[HSE12] Ba2SiSSe3 (P21/m): computed bandgap = 3.63 eV
[DFT-HSE06] Zr4C2NO (P2/m): computed bandgap = 0.00 eV
[DFT-r2SCAN] CsTlCu2F4 (I222): computed bandgap = 2.32 eV
[DFT-HSE06] GeSi10C5 (P3m1): computed bandgap = 0.00 eV
[DFT-HSE06] Ge3Si3N8 (R3), -1.5% uniaxial strain along [0001]: computed bandgap = 4.80 eV
[MS-PBEl] CdYCu4 (F-43m): computed bandgap = 0.00 eV
[evGW@r²SCAN] C14H4O12 (P-1): computed bandgap = 5.20 eV
[DFT (LDA)] MgCd2F6 (P-31m) (remark: doubtful: it relaxed to a cell whose proportions differ from the given one's by over 8%): computed bandgap = 3.44 eV
[DFT-PBEsol] Au3CuInBi (P3m1): computed bandgap = 0.00 eV
[rVV10] Zr2HfS2Se4 (P3m1), biaxial ε∥ = -1.5%, (0001) plane (remark: doubtful: the gap is so narrow that the bands may be crossed or inverted): computed bandgap = 0.11 eV
[vdW-DF-cx] Li2PbSi (F-43m): computed bandgap = 0.00 eV
[DFT-PBEsol] In3PAs2 (P4/mmm), on the lattice of In3PSb2: computed bandgap = 0.00 eV; vs observed: unstrained In3PAs2 (alloy, F-43m): band gap = 0.7 eV (0 K, transmission edge and photoluminescence)
[DFT-HSE06] K4Cd4As2BiSb (I4mm): computed bandgap = 0.56 eV
[DFT-HSE06] VTe (Cmcm), +1.2% [100] uniaxial strain: computed bandgap = 0.27 eV
[DFT (LDA)] Cu2MnSiS3Se (Cm) (remark: doubtful: the gap is so narrow that the bands may be crossed or inverted): computed bandgap = 0.05 eV
[DFT-HSE06] GeBi2Se4, two-dimensional (2D) nanosheet: computed bandgap = 0.37 eV